DFT results

CHGNet 0.3.0 (machine-learned potential) predicts that hexagonal NbB2 ((11-20) plane strained biaxially by +2%, remaining dimensions unchanged) (remark: without LO-TO splitting) has a top optical phonon of 466 cm⁻¹.
GGA-PBEsol gives dolomite CaMgC2O6 (space group R-3) (at 8 GPa) (remark: without LO-TO splitting) a top optical phonon of 1483 cm⁻¹. When CaMgC2O6 (R-3) at ambient pressure is measured, the highest zone-centre phonon is 1441 cm⁻¹ (295 K, Raman).
MACE-MPA-0 (machine-learned potential) predicts that B2 GaCo (space group Pm-3m) has a longitudinal speed of sound in a polycrystal of 5.598 km/s, a transverse speed of sound in a polycrystal of 2.925 km/s and an elastic Debye temperature of 426.0 K.
GGA-PBEsol predicts that GaIn3Sb4 (space group P-43m) has a Vickers hardness (empirical estimate) of 3.370 GPa, a longitudinal speed of sound in a polycrystal of 3.632 km/s, a transverse speed of sound in a polycrystal of 1.986 km/s and an elastic Debye temperature of 205.4 K.